DFT results

HSE predicts that monoclinic InAl₇P₂As₆ (Pm, #6) has a volume of 23 A^3/atom.

GGA-PBEsol gives tetragonal Li₃MgRe₂Pd₁₈ (I4mm, #107) a volume of 14 A^3/atom.

SevenNet-l3i5 (machine-learned potential) predicts that rhombohedral Pt₃Al₄ (R3̄m, #166) has a volume of 16 A^3/atom.

r²SCAN predicts that hexagonal Hf₄MoN₃ (P6₃/mmc, #194) has a volume of 13 A^3/atom.

GFN1-xTB (tight binding) gives orthorhombic Ru₇Pt (Fmm2, #42) a volume of 15 A^3/atom.

HSE06+D3(BJ) gives trigonal TaSn₂Pt₂Se₁₀ (P3̄m1, #164) (uniaxial strain ∥ [11̄00]: +1.6%) a volume of 22 A^3/atom.

rVV10 gives monoclinic C₇H₃IN₄ (P2₁, #4) (at 4.5 GPa) a volume of 11 A^3/atom. As measured, C7H3IN4 (P21) at ambient pressure has a volume of 13.22 Å³/atom (100 K, diffraction).

SCAN predicts that tetragonal TaP (tantalum monophosphide) (I4₁md, #109) ((100) biaxial strain, ε = -3%) has a volume of 15 A^3/atom.